First-principles data

| compound | symmetry | system | theory | remark | valence band maximum below the vacuum level [eV] | experiment |
|---|---|---|---|---|---|---|
| WS2 | P63/mmc | sheet, 4 layers | HSE06@PBE | - | 5.3 | WS2 (R3m): ionisation energy = 5.74 eV (film, 1 layer) |
| Sb2 Se3 | Pnma | isolated sheet, layer count 2 | r2SCAN+D4 | - | 5.1 | Sb2 Se3 (orthorhombic, Pbnm setting, Pnma): ionisation energy = 5.13 eV ((100) face, XPS valence band edge and secondary electron cut-off) |
| Ge1 S1 Se1 Sn1(110) slab | Pmc2_1 | thickness t = 11.7 Å | GGA-PBEsol | - | 4.9 | - |
| O5 Ti1 W1(100) slab | Pmn2_1 | thickness t = 3.8 Å | vdW-DF-C09 | - | 6.8 | - |
| Sn2SSe | Pmc21 | sheet, 3 layers | LDA | doubtful | 4.7 | - |
| monoclinic Ga2Se3(010) slab | - | thickness t = 5.8 Å | GGA-PBEsol | - | 5.5 | - |
| chalcopyrite BeSnP2(110) slab | - | thickness t = 3.8 Å | GGA-PBE | - | 5.3 | - |
| skippenite (Bi2Se2Te) | - | isolated sheet, layer count 3 | RPBE+D3 | - | 5.5 | - |
| 2H β-GaSe | - | isolated sheet, layer count 3 | PBE+D3(BJ) | - | 5.3 | GaSe (phase not stated): ionisation energy = 5.4 eV |
| Ga1 In1 S1 Se1 | - | neutral Se monovacancy (V_Se) in a sheet, calculated in a cell of 36 atoms | GGA-PBEsol | doubtful | 5.6 | - |
| GeBi2Te4 | R-3m | sheet, 2 layers | optB86b-vdW | - | 5.0 | - |
| H2 Mg4 O5 | P-3m1 | isolated sheet, layer count 2 | HSE06@PBE | - | 5.0 | - |